Computed values

Ca2CdZnO2S2 [P3m1] / GLLB-SC / theoretical energy band gap: 3.75 eV
Cd2 S1 Se3 Sn1 [Cm], +1.2% uniaxial strain along [001] / B3PW91 / theoretical energy band gap: 2.44 eV
zircon-type LuVO4 [I41/amd] / HLE16 / theoretical energy band gap: 2.85 eV [experiment: band gap 3.76 eV (optical absorption)]
V2CrMo [P4/mmm] / rev-vdW-DF2+SOC / theoretical energy band gap: 0.00 eV